formula, space group, system, expt., functional, remark, result
Ti2VMoN2, Imm2, -2% uniaxial strain along [001], -, r²SCAN+rVV10, -, "near-Fermi-level density of states (DOS, window half-width ≈ 0.2 eV) 0.649 states/eV per atom; strain energy Es 2.874 meV/atom; axial stress under uniaxial loading (tensile positive) -3.789 GPa"
Ca3PbF8, "Pm-3m, No. 221", -, -, DFT (r2SCAN), -, effective mass of electrons 1.10 m_0
SrLaAg2Sb2, "P-3m1, No. 164", -, -, DFT (PBEsol), -, elastic constant C33 56.97 GPa; elastic constant C44 31.29 GPa; Poisson's ratio νH in the Hill approximation 0.271; longitudinal wave velocity of the polycrystalline aggregate 3.712 km s⁻¹; shear sound speed (polycrystalline) 2.082 km s⁻¹; θD from the mean sound velocity 230.7 K
fluorite-type PtGa2, -, -1% [001] uniaxial strain, unstrained PtGa2 (Fm-3m): volume = 17.21 Å³/atom (diffraction), TPSS, -, V/N 18 Å³/atom
MnCo2AuN, "P4/mmm, No. 123", -, -, PET-OMat-S (machine-learned potential), -, ΔEf -0.1 eV per atom
Zn3SSeTe, "Cm, No. 8", strained +2.25% in shear between [001] and [010], -, DFT (PBEsol), doubtful, "orientationally averaged electronic relative permittivity εr,∞ 7.651; static refractive index n(0) averaged over directions 2.766"
CaZn2GaSi, "I4mm, No. 107", in the SrZn2GaSi lattice, -, hybrid DFT (HSE06), -, "near-Fermi-level density of states (DOS, window half-width ≈ 0.2 eV) 0.191 states/eV per atom"
KYSeTe, "R3m, No. 160", -, -, DFT (r2SCAN), -, volumetric mass density 4.305 g/cm^3; average nearest-neighbor distance ⟨dNN⟩ 3.065 Å; lattice constant a 4.338 Å; cell length c 23.75 Å; average distance from the K site to its 6 nearest neighbors 3.410 Å
Bi2InSbSe6, "Pm, No. 6", -, -, PET-OMat-S (machine-learned potential), -, ΔEf -0.4 eV per atom
Ta2VGe6, "C222, No. 21", -, -, hybrid DFT (HSE06), -, ΔEf -0.2 eV per atom
VCo2Zn, P4/mmm, -, -, hybrid DFT (HSE06), -, V/N 11 Å³/atom
CsLi2BiBr6, R-3, -, -, optB88-vdW, -, computed band gap Eg 3.3 eV